{"compound": "orthorhombic Ba2BiTaO6", "space_group": "Pmm2", "system": "(100) biaxial strain, ε = +4.5%", "method": "GGA-PBE", "lattice constant a [Å]": 4.007, "unit-cell parameter b [Å]": 8.403, "unit cell dimension c [Å]": 5.824, "mass per unit volume [g/cm3]": 6.440, "mean nearest-neighbour (NN) spacing [Å]": 2.144, "smallest first-neighbour distance of bismuth [Å]": 2.199}
{"compound": "trigonal ErGdFe4", "space_group": "P-3m1", "method": "PBE+U", "lattice constant a [Å]": 5.177, "unit cell dimension c [Å]": 8.359}
{"compound": "Nd3CoB5P2", "space_group": "Cmcm", "method": "GGA-PBE", "lattice constant a [Å]": 3.685, "unit-cell parameter b [Å]": 16.89, "unit cell dimension c [Å]": 9.900}
{"compound": "BeGeCTe", "space_group": "I212121", "method": "r²SCAN", "lattice constant a [Å]": 4.956, "unit-cell parameter b [Å]": 5.011, "unit cell dimension c [Å]": 10.86, "mass per unit volume [g/cm3]": 5.448, "mean nearest-neighbour (NN) spacing [Å]": 2.090, "smallest first-neighbour distance of tellurium [Å]": 2.536}
{"compound": "SnPtS2Se2", "system": "sheet", "method": "r²SCAN", "lattice constant a [Å]": 3.692, "unit-cell parameter b [Å]": 6.380, "mean nearest-neighbour (NN) spacing [Å]": 2.468, "separation of the outermost nuclei along the surface normal [Å]": 2.876}
{"compound": "TiMoN2", "space_group": "P63/mmc", "system": "-1% biaxial strain in the (0001) plane", "method": "GGA-PBE", "lattice constant a [Å]": 2.834, "unit cell dimension c [Å]": 11.22, "mass per unit volume [g/cm3]": 7.316, "mean nearest-neighbour (NN) spacing [Å]": 2.145, "smallest first-neighbour distance of nitrogen [Å]": 2.135, "largest N–ligand distance in the first coordination shell [Å]": 2.174}
{"compound": "CuAu-ordered AgInSe2", "system": "(110) biaxial strain, ε = +3%", "method": "GGA-PBEsol", "lattice constant a [Å]": 4.174, "unit cell dimension c [Å]": 6.335, "mass per unit volume [g/cm3]": 5.744, "mean nearest-neighbour (NN) spacing [Å]": 2.619, "smallest first-neighbour distance of selenium [Å]": 2.617, "largest Se–ligand distance in the first coordination shell [Å]": 2.622, "experiment": "unstrained AgInSe2 (chalcopyrite, I-42d): density = 5.81 g/cm³ (X-ray)"}
{"compound": "cubic BaBrI", "space_group": "F-43m", "system": "8 GPa", "method": "GGA-PBEsol", "lattice constant a [Å]": 7.407, "mass per unit volume [g/cm3]": 5.624, "mean nearest-neighbour (NN) spacing [Å]": 3.208, "smallest first-neighbour distance of iodine [Å]": 3.208, "largest I–ligand distance in the first coordination shell [Å]": 3.208, "ΔV/V0 [%]": -18.45, "experiment": "BaBrI (Pnma): density = 5.2 g/cm³ (single crystal, Eu-doped)"}
{"compound": "orthorhombic PbAl2ZrO6", "space_group": "Imm2", "method": "GGA-PBEsol", "lattice constant a [Å]": 5.371, "unit-cell parameter b [Å]": 7.440, "unit cell dimension c [Å]": 5.264, "mass per unit volume [g/cm3]": 7.079, "mean nearest-neighbour (NN) spacing [Å]": 1.966, "smallest first-neighbour distance of lead [Å]": 2.313}
{"compound": "orthorhombic SnHfSi2O8", "space_group": "Imm2", "method": "r²SCAN", "lattice constant a [Å]": 6.345, "unit-cell parameter b [Å]": 6.409, "unit cell dimension c [Å]": 5.933, "mass per unit volume [g/cm3]": 6.627, "mean nearest-neighbour (NN) spacing [Å]": 1.806}
{"compound": "rhombohedral Ca2NBr", "space_group": "R-3m", "system": "(0001) biaxial strain, ε = +2.25%", "method": "GGA-PBEsol", "lattice constant a [Å]": 3.744, "unit cell dimension c [Å]": 20.19, "mass per unit volume [g/cm3]": 3.537, "mean nearest-neighbour (NN) spacing [Å]": 2.618, "smallest first-neighbour distance of bromine [Å]": 3.065, "largest Br–ligand distance in the first coordination shell [Å]": 3.065, "experiment": "unstrained Ca2NBr (R-3m): a = 3.717, c = 21.558 Å"}
{"compound": "monoclinic ordered Sn0.5Si0.5O2", "space_group": "P2_1", "method": "GGA-PBEsol", "lattice constant a [Å]": 5.330, "unit-cell parameter b [Å]": 4.237, "unit cell dimension c [Å]": 7.807, "mass per unit volume [g/cm3]": 3.970, "mean nearest-neighbour (NN) spacing [Å]": 1.745, "angle between the a and c axes of the conventional cell [°]": 90.08}
{"compound": "AuCu3-type YPt3", "method": "GGA-PBEsol", "lattice constant a [Å]": 4.061, "mass per unit volume [g/cm3]": 16.71, "mean nearest-neighbour (NN) spacing [Å]": 2.872, "experiment": "a = 4.076 Å (diffraction)"}
{"compound": "monoclinic Te", "space_group": "C2/m", "method": "PBE+D3(BJ)", "remark": "doubtful", "lattice constant a [Å]": 7.647, "unit-cell parameter b [Å]": 4.449}
{"compound": "orthorhombic AuBiNb2O6", "space_group": "Pmm2", "method": "GGA-PBEsol", "lattice constant a [Å]": 3.666, "unit-cell parameter b [Å]": 7.601, "unit cell dimension c [Å]": 4.653, "mass per unit volume [g/cm3]": 8.808, "mean nearest-neighbour (NN) spacing [Å]": 2.055}
{"compound": "orthorhombic NbW3S8", "space_group": "Imm2", "system": "(010) biaxial strain, ε = -1%", "method": "r2SCAN+D3(BJ)", "lattice constant a [Å]": 3.178, "unit-cell parameter b [Å]": 24.54, "unit cell dimension c [Å]": 5.511, "mass per unit volume [g/cm3]": 6.960, "mean nearest-neighbour (NN) spacing [Å]": 2.405, "smallest first-neighbour distance of sulfur [Å]": 2.395}
{"compound": "Gd3In2Cu5Se8", "space_group": "Cm", "method": "PBE+U", "lattice constant a [Å]": 14.42, "unit-cell parameter b [Å]": 4.126, "unit cell dimension c [Å]": 14.96, "angle between the a and c axes of the conventional cell [°]": 110.2}
{"compound": "monoclinic Ga2Ge2O7", "space_group": "C2/c", "method": "GGA-PBE", "lattice constant a [Å]": 7.384, "unit-cell parameter b [Å]": 8.105, "unit cell dimension c [Å]": 9.966, "mass per unit volume [g/cm3]": 4.755, "mean nearest-neighbour (NN) spacing [Å]": 1.779, "angle between the a and c axes of the conventional cell [°]": 111.7}
{"compound": "tetragonal K2ZnHgBr6", "space_group": "P4/mmm", "system": "4.5 GPa", "method": "GGA-PBEsol", "lattice constant a [Å]": 5.168, "unit cell dimension c [Å]": 10.31, "mass per unit volume [g/cm3]": 4.968, "mean nearest-neighbour (NN) spacing [Å]": 2.720}
{"compound": "rhombohedral CdFeOS", "space_group": "R3m", "method": "GGA-PBEsol", "lattice constant a [Å]": 3.282, "unit cell dimension c [Å]": 17.92, "mass per unit volume [g/cm3]": 6.446, "mean nearest-neighbour (NN) spacing [Å]": 2.299, "smallest first-neighbour distance of iron [Å]": 2.237, "largest Fe–ligand distance in the first coordination shell [Å]": 2.364}
{"compound": "tetragonal ZrNi", "space_group": "P4/nmm", "system": "7.5 GPa", "method": "GGA-PBEsol", "lattice constant a [Å]": 3.199, "unit cell dimension c [Å]": 5.934, "mass per unit volume [g/cm3]": 8.199, "mean nearest-neighbour (NN) spacing [Å]": 2.609, "Zr-site bond length averaged over the 14 nearest neighbours [Å]": 2.948}
{"compound": "CuCrNI", "space_group": "R3m", "method": "rev-vdW-DF2", "remark": "not the ground state", "lattice constant a [Å]": 3.426, "unit cell dimension c [Å]": 20.74, "mass per unit volume [g/cm3]": 6.060, "mean nearest-neighbour (NN) spacing [Å]": 2.127, "smallest first-neighbour distance of copper [Å]": 1.916, "largest Cu–ligand distance in the first coordination shell [Å]": 1.916}
{"compound": "monoclinic HfMoCN", "space_group": "Pm", "method": "GGA-PBEsol", "lattice constant a [Å]": 5.261, "unit-cell parameter b [Å]": 5.811, "unit cell dimension c [Å]": 5.275, "mass per unit volume [g/cm3]": 10.70, "mean nearest-neighbour (NN) spacing [Å]": 2.082, "angle between the a and c axes of the conventional cell [°]": 119.8}
{"compound": "tetragonal LaYLu2O6", "space_group": "P4/mmm", "system": "1.5 GPa", "method": "r²SCAN", "lattice constant a [Å]": 4.190, "unit cell dimension c [Å]": 8.378, "mass per unit volume [g/cm3]": 7.605, "mean nearest-neighbour (NN) spacing [Å]": 2.261, "Lu-site bond length averaged over the 6 nearest neighbours [Å]": 2.095}